Simulation summary

| compound | space group | system | theory | remark | result | lab value |
|---|---|---|---|---|---|---|
| PtN2 | Pa-3 | - | PBEsol | - | ΔE$_{f}$ 0.24 eV/atom | - |
| Y$_{4}$AlGaN$_{6}$ | C2/m, no. 12 | - | TASK | - | computed E$_{g}$ 1.81 eV | - |
| RbLi5H4At2 | C222 | - | optB88-vdW | - | average volume per atom 18.8 A^3/atom | - |
| InAl$_{4}$PAs$_{4}$ | R3m, no. 160 | ε_[0001] = +0.75%, uniaxial | HISS | - | computed E$_{g}$ 1.70 eV | - |
| Ti$_{2}$CuPd$_{5}$ | I4/mmm, no. 139 | - | PBEsol | - | Poisson's ratio (Hill) 0.323; longitudinal acoustic velocity (polycrystalline average) 5.468 km s⁻¹; S-wave velocity of the polycrystalline material 2.797 km s⁻¹; Debye temperature Θ$_{D}$ from the average sound velocity 385.3 K | - |
| CoCu$_{2}$Al$_{3}$ | C2/m, no. 12 | - | HSE06 | - | ΔE$_{f}$ -0.25 eV/atom | - |
| InSnCu$_{4}$ | F-43m, no. 216 | - | MS0 | - | density of states within about 0.2 eV of the Fermi energy 0.235 states/eV per atom | - |
| NbAgNi$_{4}$ | F-43m, no. 216 | - | PBEsol | - | density of states within about 0.4 eV of the Fermi energy 0.753 states/eV per atom; Hill shear modulus 103.4 GPa; E$_{Hill}$ 268.4 GPa; C$_{11}$ 335.0 GPa; C$_{12}$ 164.2 GPa; C$_{44}$ 117.5 GPa | - |
| In$_{3}$AlAs$_{3}$Sb | Pmm2, no. 25 | under 1 GPa pressure | N12-SX | - | computed E$_{g}$ 0.67 eV | - |
| Mg$_{2}$SiO$_{4}$ | Fd-3m, no. 227 | - | LDA | - | computed E$_{g}$ 5.04 eV | Mg2SiO4 (forsterite, Pnma): band gap = 8.7 eV (300 K, normal-incidence specular reflectance) |
| TiTaCd$_{2}$ | P4/mmm, no. 123 | - | SCAN+rVV10 | doubtful: it includes the strain energy of another functional's geometry | ΔE$_{f}$ 0.08 eV/atom | - |
| InNbO$_{4}$ | F-43m, no. 216 | - | r2SCAN | - | average volume per atom 29.5 A^3/atom | InNbO4 (P2/c): volume = 11.96 Å³/atom (diffraction) |
| Ru$_{2}$Ni$_{2}$GeSi | P4mm, no. 99 | - | r2SCAN | without LO-TO splitting | maximum zone-center phonon frequency (no LO-TO splitting) 415 cm⁻¹ | - |
| CoNi$_{3}$ | R-3m, no. 166 | +2.4% biaxial strain parallel to (0001) | r²SCAN+rVV10 | - | average volume per atom 10.8 A^3/atom | - |
| FeTi | R-3m, no. 166 | - | PET-OMAD-S (machine-learned potential) | - | Hill shear modulus 88.77 GPa; E$_{Hill}$ 229.7 GPa; C$_{11}$ 341.5 GPa; C$_{12}$ 107.7 GPa; C$_{44}$ 73.76 GPa; ω$_{max}$(Γ) of the simulation cell 276.7 cm⁻¹ | - |
| GaAl$_{4}$N$_{2}$As$_{3}$ | R3m, no. 160 | - | PET-OMat-S (machine-learned potential) | - | Hill shear modulus 35.24 GPa; E$_{Hill}$ 92.87 GPa; C$_{11}$ 119.2 GPa; C$_{12}$ 62.10 GPa; C$_{13}$ 53.91 GPa; C$_{33}$ 199.1 GPa | - |